Calculated properties

DFT-PBE gives ε-iron monosilicide [P2₁3, #198] a bulk elastic modulus of 220 GPa. Experimentally, it has a bulk modulus of 184.7 GPa (B20, powder, 300 K, X-ray diffraction in diamond anvil cell).
DFT-PBEsol predicts that monoclinic PbSi₂N₄ [Cc, #9] has a conduction-band effective mass of 0.25 m_e.
DFT-HSE06 gives a sheet of HfZrSe4 (+1% uniaxial strain along a shortest lattice vector) a computed electronic band gap of 1.00 eV.
DFT-r2SCAN predicts that Bi2RuAlO6 [P4/mmm] (remark: doubtful) has a magnetic moment of 0.11 Bohr magnetons per atom.
r2SCAN+D3(BJ) gives orthorhombic InAlAsSb [Pmm2, #25] (on the lattice of GaAlAsSb) a computed lowest direct band-gap energy E_dir of 0.894 eV.
rigid-ion Morse (force field) gives orthorhombic SrSc₂ZrO₆ [Pmc2₁, #26] an atomic volume of 12.2 Å³ per atom.
r2SCAN+D3(BJ) predicts that monoclinic Sb₄S₃Te₃ [C2/m, #12] (-2% biaxial strain in the (001) plane) has an a of 20.25 Å, a cell length b of 4.002 Å, a cell parameter along the c axis of 7.027 Å, a density of 5.645 g/cc, an average nearest-neighbor distance ⟨dNN⟩ of 2.753 Å and a smallest first-neighbour distance of tellurium of 2.937 Å.
PBE+U predicts that La2YCr3O9 [P63cm] has a magnetic moment of 0.60 Bohr magnetons per atom.
DFT-PBEsol predicts that LaIr3Si2 [P6/mmm] (remark: without LO-TO splitting) has an ω_max(Γ) of 434 cm⁻¹.
GFN1-xTB (tight binding) gives monoclinic Zr₃TaS₈ [P2/m, #10] (remark: doubtful: it relaxed to a cell whose proportions differ from the given one's by over 8%; without LO-TO splitting) an ω_max(Γ) of 321 cm⁻¹.
PW91 predicts that rhombohedral TiSn₃S₈ [R3̄m, #166] has a directionally averaged hole effective mass (harmonic mean) of 0.880 m_e, a G_VRH of 23.12 GPa, a Hill Young's modulus EH of 57.55 GPa, a C11 of 67.15 GPa and a C12 of 20.31 GPa.
DFT-PBEsol predicts that tetragonal aluminum orthoarsenate [I4̄, #82] (-3% uniaxial strain along [001], other dimensions held) (remark: without LO-TO splitting) has an ω_max(Γ) of 942 cm⁻¹.